DFT results

- Mo6GaP (Pm-3): PET-OMAD-S (machine-learned potential) isotropic aggregate VP 6.534 km/s, S-wave velocity of the polycrystalline material 3.612 km/s, Debye temperature derived from elastic moduli 492.5 K
- AuSbTe2 (P3m1): PBEsol (remark: doubtful) c 7.651 Å
- LuAlHfO5 (Amm2), at 2 GPa: optB88-vdW calculated energy band gap 3.54 eV
- ordered Ge0.5Si0.5O2 (C2), external pressure of 4 GPa: PBEsol (remark: doubtful) reciprocal of the direction-averaged inverse hole effective mass 2.880 m_0
- AuAgHg2 (Pmm2): PBEsol cell length a 3.058 Å, unit-cell parameter b 4.742 Å, c 5.180 Å, density 15.61 g cm⁻³, mean nearest-neighbour distance 2.932 Å, minimum first-shell coordination distance d_min of Ag 2.928 Å
- SbFeO3 (R3c), nonmagnetic calculation: LDA (remark: doubtful) energy relative to the ferromagnetically initialized state -28.69 meV per Fe atom
- NbP (P-6m2): PBEsol mean atomic volume 15.6 Å3/atom
- ordered Sn0.5Ge0.5O2 (Pnc2): PBE mean atomic volume 11.0 Å3/atom
- L12 Ni3Ge: BLYP mean Fermi velocity ⟨vF⟩ 1.617 10⁵ m/s
- ordered W0.75Mo0.25S0.75Se1.25 (Cm), under biaxial strain of +1.6% in the (100) plane: PBE+D3(BJ) cell length a 25.60 Å, unit-cell parameter b 3.282 Å, c 5.684 Å, density 8.118 g cm⁻³, mean nearest-neighbour distance 2.470 Å, minimum first-shell coordination distance d_min of S 2.417 Å
- Ba3PbSn4O12 (Pmm2): MACE-MPA-0 (machine-learned potential) lowest zone-center optical phonon frequency (negative if imaginary) -80.98 cm^-1
- ordered Zr0.25Ti0.75O2 (Cm): PBE calculated energy band gap 2.81 eV
- InGaS2 (R3m), on the lattice of InGaSe2: PBE+D3(BJ) lowest zone-center optical phonon frequency (negative if imaginary) 52.11 cm^-1
- Co (Fm-3m): MEAM (force field) compression modulus 195 GPa [measured: bulk modulus = 182 GPa (300 K)]
- Nb5C2N3 (R-3m), under biaxial strain of +2.4% in the (0001) plane: PBE density of states within about 0.2 eV of the Fermi energy 0.437 states/eV per atom
- Cd4CF4 (I4/mmm): SevenNet-l3i5 (machine-learned potential) elastic stiffness c44 15.04 GPa, Poisson's ratio (Hill) 0.383, isotropic aggregate VP 3.963 km/s, S-wave velocity of the polycrystalline material 1.726 km/s, Debye temperature derived from elastic moduli 239.2 K